DFT results

WC run on Na2Au [I4/mcm] finished: theoretical band gap E_g = 0.00 eV
DFT (r2SCAN) run on LiFe2P2O8 [Cm, #8] finished: magnetic moment per atom = 0.00 Bohr magnetons per atom
hybrid DFT (HSE06) run on 1T-PtS2 [P-3m1] finished: theoretical smallest valence-to-conduction band gap at the same k-point = 1.598 eV
DFT (r2SCAN) run on Lu4AlNbO10 [Cc, #9], under biaxial strain of -3.6% in the (100) plane, other dimensions fixed (remark: doubtful) finished: hole effective mass (harmonic mean over directions) = 3.105 mₑ
PBE+D3(BJ) run on TaMo3S5Se3 [Pm], +0.75% uniaxial strain along [001] finished: average volume per atom = 18.6 Å³/atom
GLLB-SC run on InGa2N3 [P3m1], +2% biaxial strain in the (0001) plane finished: hole effective mass (harmonic mean over directions) = 0.538 mₑ
DFT-PBE run on SnBiSbS4 [I-4m2, #119], at p = 3 GPa finished: average volume per atom = 24.6 Å³/atom
HSE06@PBE run on AlGa3P3As [Cm, #8] finished: theoretical smallest valence-to-conduction band gap at the same k-point = 2.138 eV
PET-MAD-S 1.6+D3(BJ) (machine-learned potential) run on HfSSe [P3m1, #156] finished: average volume per atom = 23.6 Å³/atom
DFT-PBE run on Pb2MoO5 [C2/m], -1% uniaxial strain along [010] finished: average volume per atom = 18.5 Å³/atom; vs expt.: unstrained Pb2MoO5 (C2/m): volume = 16.98 Å³/atom (diffraction)
MACE-MPA-0+D3(BJ) (machine-learned potential) run on MgLu2O4 [I4/mmm], at 3 GPa finished: average volume per atom = 11.0 Å³/atom
PET-OMat-S (machine-learned potential) run on ZrPt2NiSi4 [Pm, #6] finished: bulk modulus B_0 = 142 GPa
PET-OMat-S (machine-learned potential) run on GaAlAsSb [R3m, #160] finished: enthalpy of formation = -0.22 eV per atom
DFT-PBEsol run on half-Heusler MgAgSb finished: DOS within ~0.2 eV of E_F = 0.163 states/eV per atom, average Fermi velocity = 7.231 10⁵ m/s
DFT (r2SCAN) run on delafossite CuInO2 [R-3m, #166], +0.75% equibiaxial strain in (0001) finished: E_strain = 0.991 meV atom⁻¹, mean in-plane stress σ_∥ (positive = tensile) = 1.504 GPa
DFT-PBEsol run on LaLuO3 [P-3m1, #164] finished: Voigt–Reuss–Hill shear modulus = 38.31 GPa, Hill Young's modulus E_H = 105.5 GPa, stiffness matrix element C11 = 222.7 GPa, stiffness matrix element C12 = 158.2 GPa, stiffness matrix element C13 = 108.9 GPa
DFT-PBEsol run on SbS2F [P42/mmc, #131] finished: average volume per atom = 27.7 Å³/atom
DFT-PBEsol run on Zn2SSe [P-4m2, #115] finished: average volume per atom = 20.7 Å³/atom
r²SCAN+D3(BJ)-ATM run on CaZnO2 [R3m], R3m order with 38% unlike pairs finished: effective mass of electrons = 0.42 mₑ
DFT (r2SCAN) run on YbTlSSe [R3m, #160] (remark: doubtful: it includes the strain energy of another functional's geometry) finished: enthalpy of formation = -1.31 eV per atom
HSEsol run on ScBN2 [P3m1, #156], at p = 4 GPa finished: theoretical smallest valence-to-conduction band gap at the same k-point = 3.046 eV
TPSS run on In4GaAsSb4 [R3m, #160] (remark: doubtful: it includes the strain energy of another functional's geometry) finished: enthalpy of formation = -0.09 eV per atom
PET-OMat-S (machine-learned potential) run on Mo3Cr3Ge2 [R32, #155] finished: lowest optical phonon frequency at Γ (imaginary shown as negative) = 139.1 cm⁻¹
DFT-PBEsol run on AlN [Fm-3m] finished: Voigt–Reuss–Hill shear modulus = 227.6 GPa, Hill Young's modulus E_H = 530.8 GPa, stiffness matrix element C11 = 458.9 GPa, stiffness matrix element C12 = 167.8 GPa, stiffness matrix element C44 = 307.2 GPa; vs expt.: AlN (P63mc): shear modulus = 126 GPa (ceramic, hot-pressed); AlN (hexagonal, P63mc): Young's modulus = 350 GPa (ceramic)